Simulation summary

MACE-MPA-0 (machine-learned potential) run on In1 N4 Sc2 Y1 (P2/m, no. 10), +0.75% biaxial strain parallel to (001) finished: volume per atom = 12.8 Å³ per atom
PET-OMat-S (machine-learned potential) run on AlInGa2Zn2O8 (Pm) finished: volume per atom = 11.4 Å³ per atom
optB88-vdW run on HfNI, sheet, +1% biaxial strain in its plane finished: strain energy per atom = 2.705 meV/atom, mean in-plane stress (σxx + σyy)/2 (negative in compression) = 2.272 N/m
GGA-PBE run on Hg3 S1 Se1 Te1 (P3m1, no. 156), -0.8% biaxial strain parallel to (0001) finished: strain energy per atom = 0.938 meV/atom, ⟨σ∥⟩ (tension positive) = -0.583 GPa
DFT-LDA run on As2 B4 N1 P1 (Pmm2, no. 25) finished: volume per atom = 14.6 Å³ per atom
DFT-LDA run on Ba3In2O6 (I4/mmm), -0.8% biaxial strain in the (100) plane finished: theoretical minimum vertical band gap = 1.360 eV
DFT-LDA run on Cs2LiMnC6N6 (Fm-3m) finished: theoretical energy band gap = 0.00 eV
GGA-PBEsol run on FeI2, sheet finished: work function = 4.83 eV
MACE-MPA-0 (machine-learned potential) run on NbW (P4/nmm) finished: enthalpy of formation = -0.02 eV atom⁻¹
r²SCANh run on O3-LiCoO₂, +4.5% uniaxial deformation along [0001] finished: theoretical minimum vertical band gap = 3.312 eV
GGA-PBEsol run on As6 Re4 S3 (R3m, no. 160), +1% uniaxial deformation along [112̄0] finished: volume per atom = 18.6 Å³ per atom
GGA-PBE run on Ga1 N3 Sc2 (P3̄m1, no. 164) (remark: doubtful: it includes the strain energy of another functional's geometry) finished: enthalpy of formation = -1.25 eV atom⁻¹
PET-OMAD-S (machine-learned potential) run on Ag1 Pt1 (P4/mmm, no. 123) finished: bulk elastic modulus = 181 GPa
AM05 run on O7 Sc1 Si2 Y1 (C2/c, no. 15), ordered C2 structure with 33% unlike-atom pairs (remark: doubtful: it includes the strain energy of another functional's geometry) finished: energy relative to the C2 ordering with 100% unlike pairs = 18.53 meV/atom
WC run on Ca1 Hf1 Li2 Sn4 (P4/mmm, no. 123), with the lattice vectors of CaHfAg₂Sn₄ finished: theoretical energy band gap = 0.00 eV
GFN1-xTB (tight binding) run on ordered Si₀.₅Ge₀.₅ (Ama2, no. 40) (remark: without LO-TO splitting) finished: highest phonon wavenumber at q = 0 (without LO–TO splitting) = 430 cm^-1 [expt.: Si0.5Ge0.5 (diamond-type random alloy, Fd-3m): highest zone-centre phonon = 490 cm⁻¹ (film, 300 K, Raman scattering)]
MS2 run on Co1 Fe2 Ni1 (P6̄m2, no. 187), +2% biaxial strain parallel to (112̄0) finished: magnetic moment per atom = 1.90 μB per atom
AM05 run on Mg1 S3 Sn1 (P1, no. 1) (remark: doubtful) finished: average electron effective mass = 0.16 m₀
PBE0@PBE run on ordered In₀.₅Al₀.₅N (Pmn2₁, no. 31) finished: theoretical energy band gap = 2.82 eV [expt.: In0.5Al0.5N (alloy, wurtzite, P63mc): optical gap = 2.56 eV (film, sputtered on sapphire, degenerate n-type 10^20-10^21 cm-3, Burstein-Moss shifted)]
mBJ run on Bi1 Nb1 O6 Pb2 (Amm2, no. 38), -2% biaxial strain parallel to (010) finished: theoretical minimum vertical band gap = 2.740 eV
GGA-PBEsol run on As2 Ga3 N1, free-standing 2D crystal finished: ⟨dNN⟩ = 2.005 Å, distance between the outermost atomic planes = 0.000 Å, cell parameter a = 6.472 Å, ⟨dNN⟩ (As site, 3-fold coordination) = 2.331 Å
GGA-PBEsol run on Co1 Fe1 Pt1 (I4mm, no. 107) finished: volume per atom = 12.4 Å³ per atom
HSE06@PBE run on As2 Te3, free-standing 2D crystal finished: theoretical energy band gap = 0.91 eV
SevenNet-l3i5 (machine-learned potential) run on C1 Ge1 Hf1 Sn1 (R3m, no. 160), at p = 1 GPa finished: volume per atom = 21.2 Å³ per atom
DFT-LDA run on O5 Ta2 (Cmmm, no. 65) finished: enthalpy of formation = -3.14 eV atom⁻¹ [expt.: O5 Ta2 (phase not stated): formation enthalpy = -489 kcal/mol, or -3.029 eV/atom (298 K)]
r²SCAN run on Ge3 Ti5 (P6₃/mcm, no. 193), -3% uniaxial deformation along [11̄00] finished: N(E) within ~0.4 eV of EF = 0.650 states/eV per atom
PET-OMat-S (machine-learned potential) run on Cd2SeTe (P3m1), +1.5% biaxial strain in the (0001) plane finished: strain energy per atom = 3.078 meV/atom, ⟨σ∥⟩ (tension positive) = 0.979 GPa
MACE-MPA-0 (machine-learned potential) run on 3C-SiC (F4̄3m, no. 216), +1% biaxial strain parallel to (001) finished: strain energy per atom = 2.294 meV/atom, ⟨σ∥⟩ (tension positive) = 3.452 GPa
PET-OMat-S (machine-learned potential) run on Fe1 Pd6 Pt1 (Cmcm, no. 63) (remark: without LO-TO splitting) finished: highest phonon wavenumber at q = 0 (without LO–TO splitting) = 211 cm^-1
r²SCAN run on rock-salt GaN finished: volume per atom = 9.4 Å³ per atom [expt.: GaN (P63mc): volume = 11.52 Å³/atom (diffraction)]
GGA-PBEsol run on Ge2 O6 Sc1 Ta1 (Fm3̄m, no. 225), at p = 3 GPa finished: average electron effective mass = 0.27 m₀
GGA-PBE run on Mo1 O9 Te2 (P4/mmm, no. 123) finished: cell parameter a = 3.829 Å, cell length c = 11.48 Å, ρ = 4.885 g/cc, ⟨dNN⟩ = 1.909 Å, shortest bond length from Te to its first coordination sphere = 1.915 Å, first-shell Te bond distance (max.) = 1.932 Å